{"formula": "ordered Sc₀.₈Ga₀.₂N", "sg": "C2/m, monoclinic", "case": "+2% (100) biaxial strain", "xc": "DFT (PBE)", "theoretical smallest direct gap [eV]": 1.262}
{"formula": "ordered Zr₀.₅Ti₀.₅SnTe₄", "sg": "P2/m, monoclinic", "case": "+1.6% (100) biaxial strain", "xc": "PBE+D3(BJ)", "volume [Å³/atom]": 30}
{"formula": "ordered In₀.₅Ga₀.₅P₀.₅Sb₀.₅", "sg": "R3m, rhombohedral", "case": "-1% (0001) biaxial strain", "xc": "DFT (PBEsol)", "lattice constant a [Å]": 4.186, "lattice constant c [Å]": 42.06, "density [g/cm³]": 5.265, "mean distance to the nearest neighbour [Å]": 2.509, "shortest distance from P to its first shell of neighbours [Å]": 2.358, "longest distance from P to its first shell of neighbours [Å]": 2.559}
{"formula": "Sr2TiSnO6", "sg": "P4/mmm", "case": "P4/mmm order with 33% unlike pairs", "xc": "DFT (PBEsol)", "volume [Å³/atom]": 13}
{"formula": "Al₆As₂PSb₃", "sg": "Cm, monoclinic", "xc": "DFT (PBEsol)", "hole mass (harmonic mean over directions) [m_e]": 0.205}
{"formula": "C40 CrSi₂", "sg": "P6₂22, hexagonal", "case": "under uniaxial strain of +1% in the [0001] direction", "xc": "DFT (PBEsol)", "mean transverse strain [%]": -0.216}
{"formula": "IrRuGeSi", "sg": "P4mm, tetragonal", "xc": "revTPSS", "density of states within about 0.2 eV of the Fermi level [states/eV per atom]": 0.485, "mean Fermi velocity [10⁵ m/s]": 4.828}
{"formula": "In5P2As3", "sg": "Imm2", "case": "+1.5% biaxial strain in the (010) plane, other dimensions held", "xc": "HSE06 hybrid DFT", "theoretical band gap [eV]": 0.5, "measured": "In5P2As3 (alloy, F-43m): band gap = 0.79 eV (film, 77 K, photoluminescence)"}
{"formula": "Sr₂OCl₂", "sg": "Cmmm, orthorhombic", "xc": "DFT (PBE)", "volume [Å³/atom]": 25}
{"formula": "InKS₂", "sg": "R-3m, rhombohedral", "case": "-0.75% (0001) biaxial strain", "xc": "TASK", "hole mass (harmonic mean over directions) [m_e]": 0.739}
{"formula": "tetragonal ZrO₂", "case": "-3% (100) biaxial strain", "xc": "DFT (PBE)", "remark": "doubtful", "hole mass (harmonic mean over directions) [m_e]": 1.498}
{"formula": "Co₄Fe₃Y₂B₃", "sg": "P6/mmm, hexagonal", "xc": "DFT (PBE)", "volume [Å³/atom]": 12}
{"formula": "LuLaO₃", "sg": "P3m1, trigonal", "case": "under uniaxial strain of +2% in the [0001] direction", "xc": "DFT (PBEsol)", "static dielectric constant": 22, "measured": "unstrained LuLaO3 (perovskite, Pnma): static permittivity = 22 (single crystal)"}
{"formula": "InMnCl3", "sg": "R3m", "xc": "DFT (PBEsol)", "remark": "not the ground state", "density [g/cm³]": 3.740, "mean distance to the nearest neighbour [Å]": 2.586, "lattice constant a [Å]": 7.002, "lattice constant c [Å]": 8.660, "mean distance from the Cl site to its 2 nearest neighbours [Å]": 2.486}
{"formula": "Sn₂Cu₃Ni₃", "sg": "Pm, monoclinic", "xc": "PET-MAD-S 1.6 (machine-learned potential)", "volume [Å³/atom]": 13}
{"formula": "TiC", "sg": "R3m, rhombohedral", "xc": "DFT (PBEsol)", "volume [Å³/atom]": 13, "measured": "TiC (Fm-3m): volume = 10.13 Å³/atom (diffraction)"}